Computed values

formula	space group	case	lab value	theory	remark	result
LiTlZnSe2	C2/m	neutral Tl-on-Zn antisite, 30-atom cell	-	SOGGA	doubtful	cell spin magnetic moment 0.332 μB; largest single-site spin moment (m_max) 0.046 μB
Cu₃O₄Sr	#65	-	-	DFT-r2SCAN	-	volume 13 Å³/atom
NbS₆V₂	#8	-	-	rVV10	-	net magnetic moment μ 0.3 Bohr magnetons per atom
AuSiY (101̄0)	#189	slab thickness = 6.0 Å	-	DFT (LDA)	doubtful: it includes the strain energy of another functional's geometry	surface formation energy 2.0 J/m2
AgGaTe₂	#31	-	AgGaTe2 (I-42d): volume 29.51 Å³/atom (diffraction)	DFT-PBEsol	-	volume 30 Å³/atom
LaO₄Sb (001)	#88	slab thickness = 8.7 Å	-	DFT-HSE06	-	nearest-neighbor distance averaged over all atoms 1.978 angstrom; z_max − z_min of the slab's atomic positions 7.712 angstrom; minimum atomic pair distance r_min 1.875 angstrom
C₅Hf₂Ti₆	#8	neutral Ti antisite on the Hf site (4-fold site), 26-site supercell	-	DFT-PBEsol	-	DOS near EF (about ±0.4 eV) 0.499 states/eV per atom
Pd₄Pt₅Rh (101)	#123	slab thickness = 10.9 Å	-	r2SCAN+SOC	-	electron work function 5.0 eV
F₆GaNiTl	#149	-	-	PET-OMat-S (machine-learned potential)	-	volume 17 Å³/atom
In5Al	Fmmm	neutral Al-on-In antisite (10-fold site), 24-atom cell	-	DFT (LDA)	-	DOS near EF (about ±0.4 eV) 0.459 states/eV per atom
PdSnSe4	C2/m	sheet, 1 layer	-	HSE06+D3	-	calculated minimum direct band gap 1.306 eV
Ga₃In₅Se₄Te₄	#8	neutral In vacancy (site 5 of 5), 48-site supercell	-	rVV10	doubtful: this method may have relaxed the cell to another structure than the given one	cell spin magnetic moment 0.500 μB; largest single-site spin moment (m_max) 0.154 μB
Cd₅MnNiZn	#38	-	-	PET-OMat-S (machine-learned potential)	-	G_VRH 31.21 GPa; isotropic Young's modulus in the Voigt–Reuss–Hill (VRH) scheme 82.92 GPa; Γ-point frequency of the computational cell's topmost phonon branch 200.2 cm⁻¹; isotropic Poisson ratio (VRH) 0.329; longitudinal sound velocity vl (polycrystalline) 3.738 km s⁻¹; transverse elastic wave velocity in the polycrystal 1.889 km s⁻¹
AuPt₂Sr₆ (112̄0)	#162	slab thickness = 11.1 Å	-	DFT-r2SCAN	-	nearest-neighbor distance averaged over all atoms 2.972 angstrom; z_max − z_min of the slab's atomic positions 9.802 angstrom; minimum atomic pair distance r_min 2.897 angstrom
Zr6IrSn2	P-62m	Bi substituting for Sn, 1 in 6	-	DFT-r2SCAN	-	DOS near EF (about ±0.4 eV) 0.911 states/eV per atom
beta-CN₂Sr (101̄0)	-	slab thickness = 6.8 Å	-	DFT-r2SCAN	-	E_vac − E_VBM 5.1 eV
NbSnPt2S8	C2/m	neutral Pt-on-S antisite (site 2 of 4), 24-atom cell	-	TM	doubtful: the average over energy may be far from the value at the Fermi level itself, and can even change the other way	DOS near EF (about ±0.4 eV) 0.224 states/eV per atom
Ti4MoSi3	Cmmm	neutral Si-on-Mo antisite, 32-atom cell	-	DFT-HSE06	-	DOS near EF (about ±0.4 eV) 0.527 states/eV per atom
NbAu2Zn3	P4/mmm	(101) surface, 11.1 Å film	-	DFT-PBEsol	-	electron work function 4.8 eV
orthorhombic N₂SnZn (100)	#33	slab thickness = 8.8 Å	-	DFT-r2SCAN	-	surface formation energy 1.6 J/m2
BiCs₂F₆	#164	-	-	DFT-PBEsol	-	heat of formation -2.5 eV per atom
Y2IrAuC	P4/mmm	-	-	DFT-PBEsol	-	heat of formation -0.7 eV per atom
AsIn₈P₃Sb₄	#6	-	-	DFT-r2SCAN	-	calculated energy of the lowest unoccupied state relative to the highest occupied state 0.000 eV
Ca₂InPd (110)	#123	slab thickness = 7.4 Å	-	DFT-PBEsol	-	electron work function 3.2 eV